We ran r2SCAN on TiV₂W (Immm) ((100) biaxial strain, ε = -1%) and found that its mean atomic volume is 14.6 Å³ per atom. We ran SevenNet-0 (machine-learned potential) on CaSF (C2/m) and found that its mean atomic volume is 19.5 Å³ per atom. When BaCu₃Si (P4/nmm) is calculated with SevenNet-0 (machine-learned potential), the mean atomic volume is 19.4 Å³ per atom. We ran HSE06 on TiNbN₂ (P4/mmm) ((001) biaxial strain, ε = +0.8%) and found that its mean atomic volume is 10.1 Å³ per atom. We ran SevenNet-0 (machine-learned potential) on Cs₂Zn₃Cd₅P₂As₄ (Fmm2) and found that its mean atomic volume is 26.7 Å³ per atom. We ran r2SCAN+rVV10 on TiPt2S6 (P-31m) and found that its mean atomic volume is 19.7 Å³ per atom. When Rb2MnF4 (Fmmm) is calculated with MACE-MPA-0+D3(BJ) (machine-learned potential), the mean atomic volume is 18.6 Å³ per atom. When TaMoRh8 (Cmmm) (-1% biaxial strain in the (001) plane) is calculated with HSE06, the mean atomic volume is 14.0 Å³ per atom. When TaNi₅Al₄ (P4/mmm) is calculated with MACE-MPA-0 (machine-learned potential), the mean atomic volume is 12.4 Å³ per atom. When Sc₂OsNi (P4/mmm) is calculated with PET-OMat-S (machine-learned potential), the mean atomic volume is 16.4 Å³ per atom. We ran r2SCAN on AlGa (R-3m) ((0001) biaxial strain, ε = -1%) (remark: doubtful: the k-mesh, or the interpolation on it, may be too coarse) and found that its mean atomic volume is 16.3 Å³ per atom. When LiBa₄Ta₃O₁₂ (Im-3m) is calculated with HSE06, the mean atomic volume is 13.8 Å³ per atom. In the lab, LiBa4Ta3O12 (P63mc) shows a volume of 13.91 Å³/atom (diffraction).